formula, space group, method, atomic volume [Å3/atom], experimental value
VPS4, C2/m, r²SCAN+rVV10, 20.6, -
Au3BiS3, #161, r²SCAN+rVV10, 22.4, -
LaRhTe, P63mc, r²SCANh, 24.4, -
ZrCu3LiS4, #215, HSE06 hybrid DFT, 19.9, -
Fe2BaS3, #38, r²SCAN+rVV10, 21.9, Fe2BaS3 (Cmcm): volume 21.70 Å³/atom (diffraction)
MnFeO4H2, #9, r²SCAN+U, 8.4, -
SnPdSc, #62, DFT (PBE), 20.1, -
Pb3SF4, #166, DFT (PBE), 20.4, -